Computed values

* BaY₂Se₄ (#6): HSEsol computed Eg 2.21 eV
* NaPrTc2O6 (Pmn21): r²SCANh average volume per atom 11.8 Å^3/atom
* ScNiSi (#129), NM calculation: r²SCAN computed Eg 0.00 eV
* BaLa₂Be₂HfO₈ (#147): HSE06 computed minimum direct band gap 5.80 eV, D_calc 6.78 g/cc, decomposition energy (negative if stable) 104 meV atom⁻¹
* Tm₂PtGe₆ (#38): r²SCAN formation energy per atom -0.54 eV atom⁻¹
* SmNi₂Zn (#51): PBE average volume per atom 16.9 Å^3/atom
* CsCd₄P₃ (#123): HSE06 computed Eg 1.19 eV
* Tl₂HgSnSe₄ (#121): HSE06 computed minimum direct band gap 1.13 eV [expt.: band gap 1.26 eV]
* Rb₂HgTe₂ (#72): r²SCAN+rVV10 average volume per atom 44.5 Å^3/atom
* MnTi2Cl6 (P-31m): r²SCAN+U formation energy per atom -1.79 eV atom⁻¹
* Ti₂OsPt (#139): PBE magnetic moment 0.00 μB/atom
* K4Cd2SnAs4 (I-42m): r²SCAN average volume per atom 30.5 Å^3/atom
* BaMo₃Te₃ (#176): r²SCAN+rVV10 formation energy per atom -0.73 eV atom⁻¹
* Cu2NiO4 (Fd-3m), double counting: following, kelvin: 600: PBEsol+DMFT at 600 K, paramagnetic PM-state E_gap (DMFT) 0.0 eV, largest long-time local moment (z component, paramagnetic DMFT) 2.7 μ_B, max. local √⟨m_z²⟩ (DMFT) 2.79 μ_B
* BaHfSe₃ (#62), gap: G0W0, wavelength: 589, thickness: 500: G0W0@r²SCAN computed G0W0 band gap to which the spectrum is shifted 1.44 eV
* CrNbO₂ (#187): r²SCAN average volume per atom 12.2 Å^3/atom